Simulation summary

Q: What does r2SCAN+rVV10 give for TiGeCl6 (space group R3)?
A: The shear elastic modulus is 11 GPa and the Young's modulus is 26 GPa.

Task: estimate the DFT-r2SCAN result for Ni4Be2GeSi (space group P4/mmm).
Answer: shear elastic modulus 56 GPa and Young's modulus 155 GPa

Task: estimate the DFT-r2SCAN result for InAl3Sb4 (space group I-42m) (temperature: 300).
Answer: lattice thermal conductivity along the c axis at 300 K (BTE, r2SCAN) 18.58 W/(m·K)

Q: What does Boltzmann equation in r2SCAN give for ZnO (space group F-43m) (temperature: 300)?
A: The isotropic average of the lattice thermal conductivity at 300 K at the r2SCAN level is 52.9 W/(m·K), the r2SCAN BTE phonon thermal conductivity κph in the direction of poorest heat conduction at 300 K is 52.95 W/(m·K), the ratio of maximum to minimum directional lattice thermal conductivity at 300 K from the Boltzmann transport equation with the r2SCAN functional is 1.00, the mean phonon Γ/ω at 300 K (r2SCAN BTE) is 0.72 % and the ratio of coherence conductivity κc to total lattice thermal conductivity κL at 300 K (BTE with the r2SCAN functional) is 0.50 %.
Experimentally, ZnO (P63mc) has a thermal conductivity of 60 W/(m K) (300 K).

Task: estimate the r2SCAN+rVV10 result for the (101) surface of perovskite BaZrS3 (space group Pnma) (remark: may be polar).
Answer: surface energy σ 0.75 J/m²

Q: What does r2SCAN+U give for LiNi2O4 (space group I41/amd)?
A: The ρ_calc is 4.84 g/cc, the E_hull (compound itself excluded from the hull) is 33 meV/atom and the DOS at the Fermi level is 0.44 per eV per atom.

Task: estimate the BSE on r2SCAN result for NOF (space group Pnma).
Answer: linear dichroism in O K-edge XAS 13.82 Mb and energy of the first O K-edge peak below the conduction band minimum (BSE) 6.1 eV

Task: estimate the r2SCANh result for YAu8Sc7S16 (space group Pm).
Answer: formation enthalpy -1.41 eV per atom

Task: estimate the G0W0 with spin-orbit coupling result for GaAlN2 (space group P3m1).
Answer: calculated band-gap energy 4.69 eV

Q: What does DFT-r2SCAN give for Cs3KGe (space group I-43m)?
A: The formation enthalpy is -0.08 eV per atom.

Q: What does r2SCAN+rVV10 give for Zn4Sb2Te3 (space group P-4)?
A: The cell volume per atom is 29.6 A^3/atom.

Task: estimate the r2SCAN+rVV10 result for Zn4Al12GeN2O27 (space group P-1).
Answer: magnetization M 0.00 μB/atom

Task: estimate the DFT-PBEsol result for Ir2Be3 (space group I4/mmm).
Answer: cell volume per atom 10.2 A^3/atom

Task: estimate the DFT-r2SCAN result for MgCuAs (space group P4/nmm).
Answer: formation enthalpy -0.43 eV per atom

Task: estimate the DFT-r2SCAN result for BaPb2 (space group R-3m).
Answer: cell volume per atom 40.8 A^3/atom

Task: estimate the DFT-r2SCAN result for VCr2MnAl (space group R3m).
Answer: calculated band-gap energy 0.50 eV